DFT results

Crystal	Symmetry	System	Theory	Remark	Result	expt.
ZnO	F4̄3m, cubic	-2% uniaxial strain along [001]	PBEsol	-	mass density 5.750 g/cm^3; mean distance to the closest neighbouring atom 1.969 angstrom; min. Zn–1NN distance 1.969 angstrom; distance from zinc to the furthest atom in its first coordination sphere 1.969 angstrom; average lateral strain 0.885 %	unstrained ZnO (zincite, P63mc): density 5.606 g/cm³
PtTe	P6̄m2, hexagonal	-	PBEsol	-	mass density 12.16 g/cm^3; mean distance to the closest neighbouring atom 2.804 angstrom; unit-cell edge length a 4.018 angstrom; length of lattice vector c 3.151 angstrom; mean bond length between the Pt site and its 6 nearest neighbours 2.804 angstrom	-
WSi	Pm3̄m, cubic	-	PBEsol	-	mass density 12.61 g/cm^3; mean distance to the closest neighbouring atom 2.627 angstrom; unit-cell edge length a 3.033 angstrom; mean bond length between the W site and its 8 nearest neighbours 2.627 angstrom	-
WTaC₂	P3m1, trigonal	-	r2SCAN	-	mass density 12.11 g/cm^3; mean distance to the closest neighbouring atom 2.031 angstrom; unit-cell edge length a 3.286 angstrom; length of lattice vector c 5.704 angstrom; mean bond length between the Ta site and its 4 nearest neighbours 2.073 angstrom	-
Na₃LiH₄	Pm3̄m, cubic	-	PBEsol	-	mass density 1.331 g/cm^3; mean distance to the closest neighbouring atom 2.318 angstrom; unit-cell edge length a 4.637 angstrom; average distance from Li to its 6 nearest neighbors 2.318 angstrom; average distance from Na to its 6 nearest neighbors 2.318 angstrom	-
Sc4Se3S	Pm-3m	-	PBEsol	-	mass density 4.908 g/cm^3; mean distance to the closest neighbouring atom 2.667 angstrom; unit-cell edge length a 5.335 angstrom; average distance from S to its 6 nearest neighbors 2.667 angstrom; average distance from Se to its 6 nearest neighbors 2.667 angstrom	-
body-centered cubic W	-	-	PBEsol	-	mass density 19.43 g/cm^3; mean distance to the closest neighbouring atom 2.733 angstrom; unit-cell edge length a 3.156 angstrom; mean bond length between the W site and its 8 nearest neighbours 2.733 angstrom	density 19.3 g/cm³ (bcc, wire), a = 3.15 Å (bcc, 298 K)
Cs2SiF6	Fm-3m	-	PBEsol	-	mass density 3.940 g/cm^3; mean distance to the closest neighbouring atom 2.034 angstrom; unit-cell edge length a 8.826 angstrom; mean bond length between the Cs site and its 12 nearest neighbours 3.159 angstrom	a = 8.89 Å
NbW	P4/mmm, tetragonal	3 + 3 superlattice	PBEsol	-	mass density 13.95 g/cm^3; mean distance to the closest neighbouring atom 2.765 angstrom; unit-cell edge length a 3.197 angstrom; length of lattice vector c 9.670 angstrom; average distance from Nb to its 8 nearest neighbors 2.799 angstrom; average distance from W to its 8 nearest neighbors 2.754 angstrom	-
Ir₃Pt	Pm3̄m, cubic	-	PBEsol	-	mass density 22.45 g/cm^3; mean distance to the closest neighbouring atom 2.723 angstrom; unit-cell edge length a 3.850 angstrom; average distance from Pt to its 12 nearest neighbors 2.723 angstrom; average distance from Ir to its 12 nearest neighbors 2.723 angstrom	-
La₄PTe₃	Pm3̄m, cubic	-	PBEsol	-	mass density 6.451 g/cm^3; mean distance to the closest neighbouring atom 3.148 angstrom; unit-cell edge length a 6.296 angstrom; average distance from Te to its 6 nearest neighbors 3.148 angstrom; average distance from P to its 6 nearest neighbors 3.148 angstrom	-
Li₂ZnGe	F4̄3m, cubic	-	PBEsol	-	mass density 4.501 g/cm^3; mean distance to the closest neighbouring atom 2.630 angstrom; unit-cell edge length a 6.074 angstrom; mean bond length between the Zn site and its 8 nearest neighbours 2.630 angstrom	a = 6.14 Å; Li2ZnGe (low-temperature β, Li2ZnSi type, P-3m1): density 3.77 g/cm³ (X-ray density, X-ray diffraction)
face-centered cubic Al	-	+0.5% biaxial strain in the (110) plane	PBEsol	doubtful: the k-mesh, or the interpolation on it, may be too coarse	mass density 2.757 g/cm^3; mean distance to the closest neighbouring atom 2.825 angstrom; min. Al–1NN distance 2.825 angstrom; distance from aluminum to the furthest atom in its first coordination sphere 2.852 angstrom; strain along the (110) plane normal -0.470 %	unstrained Al (fcc, Fm-3m): density 2.7 g/cm³
CaAl2Si2-type BaMg₂As₂	-	-	PBEsol	-	mass density 4.221 g/cm^3; mean distance to the closest neighbouring atom 2.822 angstrom; unit-cell edge length a 4.464 angstrom; length of lattice vector c 7.655 angstrom; mean bond length between the As site and its 4 nearest neighbours 2.704 angstrom	-
TlGaPAs	R3m	-	PBEsol	-	mass density 6.351 g/cm^3; mean distance to the closest neighbouring atom 2.439 angstrom; unit-cell edge length a 4.127 angstrom; length of lattice vector c 20.21 angstrom; mean bond length between the Tl site and its 4 nearest neighbours 2.593 angstrom	-
K4Mg4Sb3P	I4mm	-	PBEsol	-	mass density 3.019 g/cm^3; mean distance to the closest neighbouring atom 3.006 angstrom; unit-cell edge length a 6.647 angstrom; length of lattice vector c 16.18 angstrom; average distance from Sb to its 4 nearest neighbors 2.907 angstrom; average distance from P to its 4 nearest neighbors 2.646 angstrom	-
rhombohedral AlF₃	-	-	PBEsol	-	mass density 3.158 g/cm^3; mean distance to the closest neighbouring atom 1.808 angstrom; unit-cell edge length a 4.945 angstrom; length of lattice vector c 12.51 angstrom; mean bond length between the Al site and its 6 nearest neighbours 1.808 angstrom	density 3.1 g/cm³ (trigonal), a = 4.92 Å (hexagonal)
ZnGeO3	R-3c	-	PBEsol	-	mass density 5.613 g/cm^3; unit-cell edge length a 5.167 angstrom; length of lattice vector c 14.28 angstrom	-
SnSi₇	P4̄m2, tetragonal	-	PBEsol	-	mass density 3.029 g/cm^3; mean distance to the closest neighbouring atom 2.391 angstrom; unit-cell edge length a 3.932 angstrom; length of lattice vector c 11.18 angstrom; mean bond length between the Sn site and its 4 nearest neighbours 2.539 angstrom	-
ScTi3N4	Pm-3m	-	PBEsol	-	mass density 5.229 g/cm^3; mean distance to the closest neighbouring atom 2.133 angstrom; unit-cell edge length a 4.267 angstrom; average distance from Ti to its 6 nearest neighbors 2.133 angstrom; average distance from Sc to its 6 nearest neighbors 2.133 angstrom	-
antifluorite Na2Se	Fm-3m	-	PBEsol	-	mass density 2.662 g/cm^3; mean distance to the closest neighbouring atom 2.936 angstrom; unit-cell edge length a 6.780 angstrom; mean bond length between the Se site and its 8 nearest neighbours 2.936 angstrom	density 2.625 g/cm³ (283 K), a = 6.823 Å (antifluorite)
ZrTiN₂	P6̄m2, hexagonal	-	PBEsol	-	mass density 6.575 g/cm^3; mean distance to the closest neighbouring atom 2.175 angstrom; unit-cell edge length a 3.045 angstrom; length of lattice vector c 5.255 angstrom; mean bond length between the Zr site and its 6 nearest neighbours 2.237 angstrom	-
Ga₄Sb₃N	P4̄3m, cubic	-	PBEsol	-	mass density 5.863 g/cm^3; mean distance to the closest neighbouring atom 2.278 angstrom; unit-cell edge length a 5.712 angstrom; average distance from Sb to its 4 nearest neighbors 2.640 angstrom; average distance from N to its 4 nearest neighbors 2.062 angstrom	-
YPd₂In	Fm3̄m, cubic	-	PBEsol	-	mass density 9.234 g/cm^3; mean distance to the closest neighbouring atom 2.898 angstrom; unit-cell edge length a 6.692 angstrom; mean bond length between the Y site and its 8 nearest neighbours 2.898 angstrom	-
TaMoW₂	P4/mmm, tetragonal	-	PBEsol	-	mass density 16.73 g/cm^3; mean distance to the closest neighbouring atom 2.749 angstrom; unit-cell edge length a 4.488 angstrom; length of lattice vector c 3.177 angstrom; mean bond length between the Mo site and its 8 nearest neighbours 2.749 angstrom	-
AgCuSn₂	P3̄m1, trigonal	-	PBEsol	-	mass density 8.339 g/cm^3; mean distance to the closest neighbouring atom 2.669 angstrom; unit-cell edge length a 4.210 angstrom; length of lattice vector c 5.305 angstrom; mean bond length between the Ag site and its 8 nearest neighbours 2.809 angstrom	-
Ta₃HfC₄	I4/mmm, tetragonal	-	PBEsol	-	mass density 14.25 g/cm^3; mean distance to the closest neighbouring atom 2.233 angstrom; unit-cell edge length a 4.475 angstrom; length of lattice vector c 8.953 angstrom; mean bond length between the Hf site and its 6 nearest neighbours 2.242 angstrom	-
Pt₂GeSi	P4mm, tetragonal	-	PBEsol	-	mass density 13.55 g/cm^3; mean distance to the closest neighbouring atom 2.482 angstrom; unit-cell edge length a 3.463 angstrom; length of lattice vector c 5.014 angstrom; mean bond length between the Pt site and its 10 nearest neighbours 2.732 angstrom	-
GeIn	Pm3̄m, cubic	-	PBEsol	-	mass density 7.131 g/cm^3; mean distance to the closest neighbouring atom 3.049 angstrom; unit-cell edge length a 3.521 angstrom; mean bond length between the Ge site and its 8 nearest neighbours 3.049 angstrom	-
calcite LuBO₃	R3̄c, rhombohedral	-	PBEsol	-	mass density 6.908 g/cm^3; mean distance to the closest neighbouring atom 1.553 angstrom; unit-cell edge length a 4.921 angstrom; length of lattice vector c 16.08 angstrom; mean bond length between the Lu site and its 6 nearest neighbours 2.230 angstrom	a = 4.915, c = 16.212 Å (diffraction); LuBO3 (phase not stated): density 6.9 g/cm³
In₂GaAlN₄	P4̄2m, tetragonal	-	PBEsol	-	mass density 6.087 g/cm^3; mean distance to the closest neighbouring atom 1.980 angstrom; unit-cell edge length a 4.687 angstrom; length of lattice vector c 4.748 angstrom; mean bond length between the N site and its 4 nearest neighbours 2.043 angstrom	-
zinc-blende CdS	F4̄3m, cubic	-	PBEsol	-	mass density 4.874 g/cm^3; mean distance to the closest neighbouring atom 2.519 angstrom; unit-cell edge length a 5.817 angstrom; shortest Cd–X distance (X any atom) 2.519 angstrom	density 4.82 g/cm³ (cubic), a = 5.818 Å